Simulation summary

Calculations on CsClI6 [R-3m] with GGA-PBEsol (remark: without LO-TO splitting) yield a highest-frequency Γ mode without LO–TO splitting of 190 cm^-1.
With r²SCAN, we obtain for monoclinic Tl2ZrCl4IBr [Cm] (+4.5% biaxial strain in the (001) plane, other dimensions held) (remark: without LO-TO splitting) a highest-frequency Γ mode without LO–TO splitting of 296 cm^-1.
With r²SCAN, we obtain for monoclinic Ti2TaW5 [C2/m] (+4.5% biaxial strain in the (001) plane, other dimensions held) (remark: without LO-TO splitting) a highest-frequency Γ mode without LO–TO splitting of 265 cm^-1.
With SevenNet-0 (machine-learned potential), we obtain for Ba2Co2Zn [R-3m] (remark: doubtful: it relaxed to a cell whose proportions differ from the given one's by over 8%; without LO-TO splitting) a highest-frequency Γ mode without LO–TO splitting of 219 cm^-1.
Calculations on monoclinic Cu4Cd2SiGeS8 [Pm] with SevenNet-l3i5 (machine-learned potential) (remark: without LO-TO splitting) yield a highest-frequency Γ mode without LO–TO splitting of 474 cm^-1.
With vdW-DF-C09, we obtain for stannite Cu2HgGeS4 [I-42m] (remark: without LO-TO splitting) a highest-frequency Γ mode without LO–TO splitting of 368 cm^-1.
With rev-vdW-DF2, we obtain for r-BN [R3m] (-2% uniaxial strain along [11-20]) (remark: without LO-TO splitting) a highest-frequency Γ mode without LO–TO splitting of 1397 cm^-1. In experiments on unstrained BN (rhombohedral, ABC stacking, R3m), the highest zone-centre phonon is 1366 cm⁻¹ (powder, Raman spectroscopy).
Calculations on tetragonal Rb2PdF5 [P4/mmm] with HSE (remark: without LO-TO splitting) yield a highest-frequency Γ mode without LO–TO splitting of 541 cm^-1.
Calculations on orthorhombic BeMg4Se3Te2 [Imm2] with r²SCAN (remark: without LO-TO splitting) yield a highest-frequency Γ mode without LO–TO splitting of 456 cm^-1.
With GGA-PBEsol, we obtain for InGa2NAs2 [Imm2] (+1.12% shear strain between [100] and [001]) (remark: without LO-TO splitting) a highest-frequency Γ mode without LO–TO splitting of 434 cm^-1.
Calculations on ScC2 [P6/mmm] (on the lattice of ScB2) with PET-OMAD-S (machine-learned potential) (remark: without LO-TO splitting) yield a highest-frequency Γ mode without LO–TO splitting of 429 cm^-1.
With r²SCAN, we obtain for brookite TiO2 [Pbca] (-0.8% uniaxial strain along [001]) (remark: without LO-TO splitting) a highest-frequency Γ mode without LO–TO splitting of 866 cm^-1. In the lab, unstrained TiO2 (rutile, P42/mnm) shows a highest zone-centre phonon of 826 cm⁻¹ (B2g, highest Raman-active mode).
Calculations on tetragonal Fe2AlGe [P4/mmm] with GGA-PBEsol (remark: without LO-TO splitting) yield a highest-frequency Γ mode without LO–TO splitting of 388 cm^-1.
Calculations on tetragonal TaPd [P4/nmm] (+1.6% uniaxial strain along [100]) with HISS (remark: without LO-TO splitting) yield a highest-frequency Γ mode without LO–TO splitting of 210 cm^-1.
With HSE, we obtain for orthorhombic RuAl2 [Fddd] (+0.75% uniaxial strain along [010]) (remark: without LO-TO splitting) a highest-frequency Γ mode without LO–TO splitting of 480 cm^-1.
Calculations on In4AsSb3 [R3m] (on the lattice of In4PSb3) with r²SCAN (remark: without LO-TO splitting) yield a highest-frequency Γ mode without LO–TO splitting of 212 cm^-1.
Calculations on RbCdP [P63/mmc] (on the lattice of KCdP) with HSE (remark: without LO-TO splitting) yield a highest-frequency Γ mode without LO–TO splitting of 284 cm^-1.
Calculations on Mg5SSeTe3 [R3m] (+0.8% uniaxial strain along [0001]) with r²SCAN (remark: without LO-TO splitting) yield a highest-frequency Γ mode without LO–TO splitting of 368 cm^-1.
Calculations on KNaOsO4 [I-4] with r²SCAN (remark: without LO-TO splitting) yield a highest-frequency Γ mode without LO–TO splitting of 900 cm^-1.
Calculations on orthorhombic Ge2Sn5Si [Cmm2] (-1.5% biaxial strain in the (001) plane) with r²SCAN (remark: without LO-TO splitting) yield a highest-frequency Γ mode without LO–TO splitting of 351 cm^-1.
Calculations on hexagonal Ag5In [P-62m] with MACE-MPA-0 (machine-learned potential) (remark: without LO-TO splitting) yield a highest-frequency Γ mode without LO–TO splitting of 139 cm^-1.
With HISS, we obtain for L12 VPd3 (+1.5% uniaxial strain along [111]) (remark: not the ground state; doubtful; without LO-TO splitting) a highest-frequency Γ mode without LO–TO splitting of 203 cm^-1.
Calculations on rhombohedral CsLi2RhCl6 [R-3] with GGA-PBEsol (remark: without LO-TO splitting) yield a highest-frequency Γ mode without LO–TO splitting of 348 cm^-1.
With SevenNet-l3i5 (machine-learned potential), we obtain for tetragonal SrAg5In [I-4m2] (remark: without LO-TO splitting) a highest-frequency Γ mode without LO–TO splitting of 165 cm^-1.
Calculations on tetragonal AgGa2AsSe2 [I-4m2] with DFT-LDA (remark: without LO-TO splitting) yield a highest-frequency Γ mode without LO–TO splitting of 271 cm^-1.
With PET-OMAD-S (machine-learned potential), we obtain for rhombohedral ScAlN2 [R-3m] (at 10 GPa) (remark: without LO-TO splitting) a highest-frequency Γ mode without LO–TO splitting of 689 cm^-1.
Calculations on trigonal Al3P2As [P3m1] with GFN1-xTB (tight binding) (remark: without LO-TO splitting) yield a highest-frequency Γ mode without LO–TO splitting of 414 cm^-1.
With HSE, we obtain for chalcopyrite MgGeP2 (+1% biaxial strain in the (100) plane) (remark: without LO-TO splitting) a highest-frequency Γ mode without LO–TO splitting of 388 cm^-1.
Calculations on hexagonal ZrAuAl [P-6m2] with r²SCAN (remark: without LO-TO splitting) yield a highest-frequency Γ mode without LO–TO splitting of 332 cm^-1.
With GGA-PBEsol, we obtain for CaMg2Pd3 [P4/mmm] (on the lattice of CaMg2Ag3) (remark: without LO-TO splitting) a highest-frequency Γ mode without LO–TO splitting of 239 cm^-1.
With MACE-MPA-0 (machine-learned potential), we obtain for tetragonal MoNb2CN2 [I4/mmm] (remark: without LO-TO splitting) a highest-frequency Γ mode without LO–TO splitting of 675 cm^-1.
With r²SCAN, we obtain for monoclinic Sn4CO [P2/m] (remark: without LO-TO splitting) a highest-frequency Γ mode without LO–TO splitting of 436 cm^-1.